First-principles data

At the HSE06@PBE level, h-BN (+2% biaxial strain parallel to (0001)) shows a calculated smallest direct gap of 4.675 eV. In experiments on BN (hexagonal (layered), P63/mmc), the smallest direct gap is 6.42 eV (film, 300 K, photocurrent excitation spectroscopy). At the PBE0@PBE level, cubic Ba₂SrSO₆ (space group Fm-3m) shows a calculated smallest direct gap of 6.443 eV. At the GW (G0W0@PBEsol) level, GeSiC2 (space group P3m1) (+2% biaxial strain in the (0001) plane, other dimensions held) shows a calculated smallest direct gap of 3.885 eV. At the GW (G0W0@PBE) level, α-PtO2 (space group P-3m1) (+3.6% biaxial strain in the (0001) plane) shows a calculated smallest direct gap of 2.656 eV. At the DFT-LDA level, B2AsSb (space group P3m1) shows a calculated smallest direct gap of 0.984 eV. According to HSE06@PBE, tetragonal Ca₆CN₂Te (space group P4/mmm) has a calculated smallest direct gap of 1.095 eV. At the HSE level, orthorhombic CsLi₂Cl₃ (space group Cmcm) shows a calculated smallest direct gap of 6.921 eV. According to optB88-vdW, tetragonal LaYGa₂O₆ (space group P4/mmm) (at a pressure of 4 GPa) has a calculated smallest direct gap of 3.552 eV.